TiTaNbC3 [I4mm], under biaxial strain of +0.8% in the (001) plane by DFT (LDA) → density of states within about 0.2 eV of the Fermi energy 0.326 states/eV per atom, total energy per atom referenced to zero strain 3.133 meV/atom, mean biaxial stress (tension positive) 6.034 GPa
AgIn [P4/mmm], (100) plane strained biaxially by +1%, remaining dimensions unchanged by DFT-PBEsol → density of states within about 0.2 eV of the Fermi energy 0.335 states/eV per atom, average Fermi velocity 11.84 10⁵ m/s, total energy per atom referenced to zero strain 1.959 meV/atom, mean biaxial stress (tension positive) 1.487 GPa
beta-NbRu by DFT-PBEsol → density of states within about 0.2 eV of the Fermi energy 1.540 states/eV per atom, average Fermi velocity 3.428 10⁵ m/s
Ag2CuIn [Pmm2] by DFT (r2SCAN) → density of states within about 0.2 eV of the Fermi energy 0.284 states/eV per atom
beta′-AgZn, under biaxial strain of -1.5% in the (001) plane by LAK → density of states within about 0.2 eV of the Fermi energy 0.249 states/eV per atom, average Fermi velocity 14.91 10⁵ m/s, mean biaxial stress (tension positive) -0.222 GPa
CoTiAl2 [R3m], lattice fixed to that of CoCuAl2 by DFT-PBEsol → density of states within about 0.2 eV of the Fermi energy 1.070 states/eV per atom, average Fermi velocity 2.337 10⁵ m/s, largest on-site spin moment 0.084 μ_B, ħω_p (directional average) 4.084 eV, unscreened plasma energy in the basal plane 4.127 eV, free-carrier plasma energy in the c direction 3.997 eV
CuSe [Fm-3m] by DFT-PBE → density of states within about 0.2 eV of the Fermi energy 0.530 states/eV per atom, average Fermi velocity 8.121 10⁵ m/s, structural energy difference relative to the P63/mmc form 70.62 meV/atom
FePtPdNi [Pmmm], under biaxial strain of +1.5% in the (010) plane by WC → density of states within about 0.2 eV of the Fermi energy 0.877 states/eV per atom, average Fermi velocity 3.230 10⁵ m/s, spin polarization near E_F -54.91 %, largest on-site spin moment 3.087 μ_B, total energy per atom referenced to zero strain 4.665 meV/atom, mean biaxial stress (tension positive) 3.728 GPa
TaInSe2 [P-6m2] by DFT-PBE → density of states within about 0.2 eV of the Fermi energy 0.387 states/eV per atom, average Fermi velocity 4.485 10⁵ m/s
AuAgSn3 [C2] by PBE+D3(BJ) → density of states within about 0.2 eV of the Fermi energy 0.373 states/eV per atom
D022 Mn3Ga [I4/mmm], ε_[100] = +2%, uniaxial by DFT-PBE → density of states within about 0.2 eV of the Fermi energy 0.716 states/eV per atom, average Fermi velocity 3.126 10⁵ m/s, spin polarization near E_F -51.66 %, largest on-site spin moment 3.167 μ_B [experimental value: unstrained Mn3Ga (I4/mmm): ordered moment 3 μB (powder, for Mn, neutron diffraction)]
Au4InBi [P-6m2], at 8 GPa by WC → density of states within about 0.2 eV of the Fermi energy 0.346 states/eV per atom
Ga3RuC4 [Immm] by DFT (r2SCAN) → density of states within about 0.2 eV of the Fermi energy 0.167 states/eV per atom
PbGeBiAs [R3m], under biaxial strain of +0.75% in the (10-10) plane by rev-vdW-DF2 → density of states within about 0.2 eV of the Fermi energy 0.372 states/eV per atom, average Fermi velocity 9.410 10⁵ m/s, total energy per atom referenced to zero strain 0.793 meV/atom, mean biaxial stress (tension positive) 0.658 GPa
WC-type NbN [P-6m2] by DFT-PBE → density of states within about 0.2 eV of the Fermi energy 0.114 states/eV per atom, shear modulus (VRH average) 214.3 GPa, modulus of elasticity (Hill average) 524.0 GPa, stiffness matrix element C11 568.4 GPa, stiffness matrix element C12 205.0 GPa, stiffness matrix element C13 133.0 GPa [experimental value: NbN (hexagonal epsilon-NbN, P63/mmc): shear modulus 200.5 GPa (ceramic, 300 K, ultrasonic interferometry); NbN (ε, hexagonal, P63/mmc): Young's modulus 480 GPa]
SbGaSe2Te [Pm] by r2SCAN+D4 → density of states within about 0.2 eV of the Fermi energy 0.294 states/eV per atom
RuIrSi4 [R-3m] by DFT-PBEsol → density of states within about 0.2 eV of the Fermi energy 0.404 states/eV per atom
CuIn [P-3m1], lattice fixed to that of AuIn by DFT-PBE → density of states within about 0.2 eV of the Fermi energy 0.427 states/eV per atom
NbSi3C2Ge2 [Amm2], at 10 GPa by rev-vdW-DF2 → density of states within about 0.2 eV of the Fermi energy 0.305 states/eV per atom
Ge3C [P-4m2] by revPBE (remark: doubtful) → density of states within about 0.2 eV of the Fermi energy 0.105 states/eV per atom
AlSb [Cmcm], -3% uniaxial strain along [010] by DFT-PBEsol → density of states within about 0.2 eV of the Fermi energy 0.333 states/eV per atom, total energy per atom referenced to zero strain 1.250 meV/atom, applied uniaxial stress (σ > 0 for tension) -0.758 GPa
MnNi4 [I4/mmm] by DFT-PBE → density of states within about 0.2 eV of the Fermi energy 1.412 states/eV per atom, spin polarization near E_F -55.24 %, largest on-site spin moment 3.149 μ_B [experimental value: Ni0.8Mn0.2 (alloy): ordered moment 0.98 μB (for Mn, 96 K, in 20 kOe field, neutron diffuse scattering)]
cubic Heusler Ni2MnGa by DFT-PBEsol → density of states within about 0.2 eV of the Fermi energy 0.672 states/eV per atom, average Fermi velocity 4.247 10⁵ m/s, spin polarization near E_F -31.13 %, largest on-site spin moment 3.280 μ_B [experimental value: ordered moment 2.74 μB (L2_1, for Mn, extrapolated to 0 K, polarised neutron scattering)]
Fe3Co3Pt2 [Pmmm], ε_[100] = +0.75%, uniaxial by rSCAN → density of states within about 0.2 eV of the Fermi energy 0.721 states/eV per atom, spin polarization near E_F -62.49 %, largest on-site spin moment 3.050 μ_B